Computed values

Formula  Space group  System  Theory  Remark  Result  experiment
Re2RuPtSi2  Pmn2_1, No. 31  (010) in-plane biaxial strain of +1.6%  DFT-PBEsol  -  density of states within about 0.4 eV of the Fermi energy 0.604 states/eV per atom  -
B2 CaTl  -  -  DFT-r2SCAN  without LO-TO splitting  top zone-centre optical mode 131 cm⁻¹  -
Nd2CoO4  Fmmm, No. 69  -  DFT-PBEsol  not the ground state  lattice parameter along the a axis 5.213 Å; lattice parameter b 5.272 Å; unit cell dimension c 12.29 Å; volumetric mass density 8.091 g/cm3; mean distance to the closest neighbouring atom 2.066 Å  -
LiPd4AgAl2  R-3m  -  DFT-PBE  doubtful: it includes the strain energy of another functional's geometry  formation enthalpy -0.64 eV atom⁻¹  -
Hf4C3N  Cmmm, No. 65  +1.5% strain applied along the [100] axis  DFT-PBEsol  -  maximum distance from Hf to its first-shell neighbors 2.314 Å; average transverse strain -0.291 %  -
IrO2  P4_2/mnm, No. 136  -  RPBE  -  V/N 11.1 Å3/atom  volume = 10.68 Å³/atom (diffraction)
TiNb2N3  P4/mmm  +1.12% shear strain between [110] and [001]  DFT-PBEsol  -  density of states within about 0.4 eV of the Fermi energy 0.464 states/eV per atom; total energy per atom referenced to zero strain 0.358 meV atom⁻¹; shear component of the stress tensor 1.105 GPa  -
MnNiP  P-62m, No. 189  -  DFT-PBE  -  formation enthalpy -0.57 eV atom⁻¹  -
PtAg  P-6m2, No. 187  +1.5% strain applied along the [0001] axis  AM05  -  V/N 15.8 Å3/atom  -
HfPb4Ge5  I-4, No. 82  -  LAK  -  density of states within about 0.2 eV of the Fermi energy 0.136 states/eV per atom  -
ordered Ga0.8Al0.2Sb  R3m, No. 160  -  PET-MAD-S 1.6 (machine-learned potential)  -  bulk modulus B0 49 GPa  -
K2BrI  P4/mmm  -  DFT-r2SCAN  -  theoretical E_gap 3.76 eV  -
TaSi3C4  Pm, No. 6  -  DFT-PBE  -  density of states within about 0.2 eV of the Fermi energy 0.220 states/eV per atom  -
ordered Ga0.25Al0.75As  Amm2, No. 38  -  DFT (LDA)  doubtful: it includes the strain energy of another functional's geometry  formation enthalpy -0.42 eV atom⁻¹  -
ordered Ge0.5Si0.5O2  P2_1, No. 4  (001) in-plane biaxial strain of +3%  DFT (LDA)  -  average in-plane normal stress (+ tensile, − compressive) 1.231 GPa  -
IrCo2  I4/mcm, No. 140  -  DFT-r2SCAN  doubtful  V/N 13.6 Å3/atom  -